First-principles data

PbBi2TiO6 (lead bismuth titanium oxide) (Pmm2) / GGA-PBEsol (remark: doubtful) / hole effective mass m_h* harmonically averaged over directions 1.103 m_e
Na3VO4 (sodium orthovanadate) (I-42m), biaxial ε_∥ = +2.4%, (001) plane / r²SCAN / wavenumber of the lowest-lying optical phonon at the Brillouin zone centre (negative if imaginary) 141.6 1/cm / relative permittivity ε_r (electronic contribution, averaged over directions) 2.560 / n_avg (long-wavelength limit, mean over directions) 1.600 / double refraction (n_e − n_o) -0.006
Zr3O (zirconium oxide) (P6322), biaxial ε_∥ = +1%, (10-10) plane / MACE-MPA-0 (machine-learned potential) / energy relative to the unstrained structure 2.484 meV atom⁻¹ / average in-plane stress (σ_xx + σ_yy)/2 (tensile > 0) 2.156 GPa
Ba3Al2Si2 (barium aluminum silicide) (Immm) / GGA-PBE / density of electronic states g(E) within roughly 0.2 eV on either side of the Fermi level 0.509 states/eV per atom
Mn2NBr (R-3m) / r²SCAN (remark: not the ground state; doubtful) / formation enthalpy -0.48 eV per atom
YScIn2N4 (Cm), -2% biaxial strain in the (100) plane / r²SCAN / energy relative to the unstrained structure 13.97 meV atom⁻¹ / average in-plane stress (σ_xx + σ_yy)/2 (tensile > 0) -8.644 GPa
ordered Hf0.5Ti0.5O2 (P4/mmm) / CHGNet 0.3.0 (machine-learned potential) / volume 10.2 A^3/atom
CdHg4ZnSe6 (cadmium mercury zinc selenide) (Cm) / GGA-PBEsol / volume 27.5 A^3/atom
Sr3AsSb (Pm-3m), at 1.5 GPa / PET-OMat-S (machine-learned potential) / volume 38.2 A^3/atom
FeAsS (iron arsenic sulfide) (P21/c), biaxial ε_∥ = -1%, (100) plane / PET-MAD-S 1.6 (machine-learned potential) / volume 14.0 A^3/atom; vs experimental value: unstrained FeAsS (P21/c): volume 14.62 Å³/atom (diffraction)
HfZr4Se10 (R-3m) / MACE-MPA-0 (machine-learned potential) / volume 23.7 A^3/atom
Mg5HgSTe5 (Cm) / GGA-PBEsol / electron effective mass m* 0.15 m_e
CaMn5O8 (calcium manganese oxide) (C2) / PBE+U / lattice parameter a 8.386 Å / unit-cell parameter b 8.272 Å / c 6.520 Å / angle β between the conventional lattice vectors a and c 129.9 degrees
La3YO6 (lanthanum yttrium oxide) (P3m1) / GGA-PBEsol (remark: doubtful) / hole effective mass m_h* harmonically averaged over directions 1.256 m_e
ordered Hf0.5Ti0.5NbN2 (P2/m), (001)-plane biaxial strain: +1.5%, cell clamped out of plane / GGA-PBEsol / density of electronic states g(E) within roughly 0.2 eV on either side of the Fermi level 0.413 states/eV per atom / energy relative to the unstrained structure 9.703 meV atom⁻¹ / average in-plane stress (σ_xx + σ_yy)/2 (tensile > 0) 9.893 GPa
wurtzite indium arsenide (P63mc) / GGA-PBEsol / bulk modulus B 55 GPa; vs experimental value: InAs (zincblende, F-43m): bulk modulus 60 GPa
Ba2FeNbO6 (P4/mmm), +1.5% biaxial strain in the (001) plane / GGA-PBE / density of electronic states g(E) within roughly 0.2 eV on either side of the Fermi level 0.248 states/eV per atom / spin polarization ratio near the Fermi energy -48.51 % / highest spin magnetic moment among all atomic sites 3.607 Bohr magnetons / energy relative to the unstrained structure 4.651 meV atom⁻¹ / average in-plane stress (σ_xx + σ_yy)/2 (tensile > 0) 3.777 GPa
Ti3Nb2Ru5 intermetallic (P2/m), +1.6% [100] uniaxial strain / r²SCAN / density of electronic states g(E) within roughly 0.2 eV on either side of the Fermi level 0.651 states/eV per atom / energy relative to the unstrained structure 2.935 meV atom⁻¹ / uniaxial stress (+ tensile, − compressive) 4.042 GPa
ordered Ti0.5Zr0.5Se1.5Te0.5 (P21/m) / PBE+D3(BJ) / crystal density 5.904 g/cc / mean nearest-neighbour distance 2.625 Å / lattice parameter a 8.780 Å / unit-cell parameter b 3.635 Å / c 8.883 Å / angle β between the conventional lattice vectors a and c 92.29 degrees
CsCl-type ruthenium aluminide, +0.8% [001] uniaxial strain / PET-MAD-S 1.6 (machine-learned potential) (remark: without LO-TO splitting) / maximum zone-center phonon frequency (no LO-TO splitting) 320 1/cm
C3 Si3 Sn2 Zr2 (P3m1), under 4 GPa / r²SCAN / lattice parameter a 3.164 Å / c 18.48 Å / crystal density 5.599 g/cc / mean nearest-neighbour distance 2.121 Å / d_min(Si–first shell) 1.806 Å / longest Si–neighbour distance in the first coordination sphere 1.935 Å
SnPbSi2Ge4 (I-4) / r²SCAN / volume 25.2 A^3/atom
ordered CdS0.5Se0.5 (P3m1), P3m1 ordering, 17% unlike pairs / RPBE / formation enthalpy -0.65 eV per atom
As1 La1 P2 (C2/m), biaxial ε_∥ = -1.5%, (010) plane / PET-OMat-S (machine-learned potential) / energy relative to the unstrained structure 3.599 meV atom⁻¹ / average in-plane stress (σ_xx + σ_yy)/2 (tensile > 0) -1.804 GPa
ordered BaS0.5Te0.5 (R-3m), biaxial ε_∥ = +1.5%, (0001) plane / r²SCAN / energy relative to the unstrained structure 2.852 meV atom⁻¹ / average in-plane stress (σ_xx + σ_yy)/2 (tensile > 0) 0.849 GPa
HfWO5 (hafnium tungsten oxide) (I4mm), under 8 GPa / GLLB-SC / theoretical energy gap 3.66 eV
GeSnS2 (P4mm) / rev-vdW-DF2 / volume 23.3 A^3/atom
HgBa2CoO4 (mercury barium cobalt oxide) (P4/mmm) / MACE-MPA-0 (machine-learned potential) / wavenumber of the lowest-lying optical phonon at the Brillouin zone centre (negative if imaginary) 50.54 1/cm
TiGePTe2, sheet, +2% biaxial strain in its plane / rev-vdW-DF2 (remark: doubtful) / E_vac − E_F 4.74 eV
Fe2CoPd intermetallic (P4/mmm) / optB88-vdW / theoretical energy gap 0.00 eV
MoS2, sheet, +2% uniaxial strain along a shortest lattice vector / PET-OMAD-S (machine-learned potential) / energy relative to the unstrained structure 3.953 meV atom⁻¹ / 2D uniaxial stress σ (positive in tension) 2.240 N/m
Na4CdTl3 intermetallic (P-4m2) / PET-OMAD-S (machine-learned potential) / Voigt–Reuss–Hill shear modulus 9.64 GPa / Hill Young's modulus E_H 25.31 GPa / C11 43.04 GPa / C12 3.98 GPa / C13 20.47 GPa / C33 26.73 GPa